Calculations on B$_{5}$P$_{3}$As$_{2}$ [C2, No. 5] with GFN1-xTB (tight binding) yield a cell volume per atom of 12.4 Å^3/atom.

Calculations on intermetallic Li$_{3}$Mg [Fm$\bar{3}$m, No. 225] with LDA yield a cell volume per atom of 19.0 Å^3/atom.

Calculations on K$_{2}$RbAsF$_{6}$ [Fm$\bar{3}$m, No. 225] with PBEsol yield a cell volume per atom of 19.8 Å^3/atom.

Calculations on intermetallic AlIn [Amm2, No. 38] with PET-OMAD-S (machine-learned potential) yield a cell volume per atom of 21.4 Å^3/atom.

Calculations on the rubidium lead sulfide Rb$_{2}$PbS$_{2}$ [Ibam, No. 72] with HSE06 yield a cell volume per atom of 36.8 Å^3/atom.

Calculations on SrCaHf2O6 [P4/mmm] with r2SCAN yield a cell volume per atom of 13.7 Å^3/atom.

With OFR2, we obtain for ThBi [R-3m] a cell volume per atom of 30.2 Å^3/atom.

With rev-vdW-DF2, we obtain for cadmium indium sulfide [R3m, No. 160] a cell volume per atom of 24.7 Å^3/atom. As measured, CdIn2S4 (Fd-3m) has a volume of 22.48 Å³/atom (diffraction).

Calculations on Hf6Ga2B [P4/mmm] with MACE-MPA-0 (machine-learned potential) yield a cell volume per atom of 19.0 Å^3/atom.

Calculations on Ga$_{5}$NPAs$_{3}$ [P1, No. 1] (P1 chemical order, 45% hetero-pairs) with r2SCAN yield a cell volume per atom of 19.5 Å^3/atom.

Calculations on La2GeBr2 [P-3m1] with r2SCAN+D3(BJ) yield a cell volume per atom of 33.3 Å^3/atom.

Calculations on intermetallic Ru$_{2}$CoPt$_{4}$Al [P4/mmm, No. 123] with HISS (remark: not the ground state; doubtful) yield a cell volume per atom of 14.4 Å^3/atom.

Calculations on CeFeGe2 [Cmcm] with r2SCAN+rVV10 yield a cell volume per atom of 18.0 Å^3/atom.

With HSE06+D3(BJ), we obtain for NOCl [Pnma] a cell volume per atom of 18.9 Å^3/atom.

With PBEsol, we obtain for intermetallic CuVAl [I4mm, No. 107] a cell volume per atom of 13.0 Å^3/atom.

Calculations on InAlBAs3 [P3m1] (P3m1 order with 50% unlike pairs) with PBEsol yield a cell volume per atom of 21.2 Å^3/atom.

Calculations on intermetallic PtIr$_{3}$Al$_{4}$ [Im$\bar{3}$m, No. 229] with r2SCAN yield a cell volume per atom of 13.7 Å^3/atom.

Calculations on GaAl$_{3}$B$_{2}$N$_{6}$ [P3m1, No. 156] (P = 5 GPa) with r2SCAN yield a cell volume per atom of 8.9 Å^3/atom.

Calculations on Mg3NbAu4 [P4/mmm] (+1% biaxial strain in the (001) plane) with HSE06 yield a cell volume per atom of 17.6 Å^3/atom.

With PBEsol, we obtain for intermetallic Ta$_{2}$W$_{5}$ [C2/m, No. 12] a cell volume per atom of 16.2 Å^3/atom.

Calculations on barium iron tantalate [P4/mmm, No. 123] ((001) biaxial strain, ε = -1.6%) with PET-OMat-S (machine-learned potential) (remark: not the ground state) yield a cell volume per atom of 13.6 Å^3/atom.

Calculations on potassium peroxide [Cmce, No. 64] (uniaxially strained by +1.5% along [100]) with PET-MAD-S 1.6+D3(BJ) (machine-learned potential) yield a cell volume per atom of 18.4 Å^3/atom. In experiments on unstrained KO (Cmce), the volume is 19.10 Å³/atom (diffraction).

With PBEsol, we obtain for Mg2ScIn3 [Cmmm] a cell volume per atom of 21.6 Å^3/atom.

Calculations on intermetallic Ag$_{3}$CuRu$_{2}$ [Amm2, No. 38] ((001) biaxial strain, ε = -1.5%) with CHGNet 0.3.0 (machine-learned potential) yield a cell volume per atom of 15.7 Å^3/atom.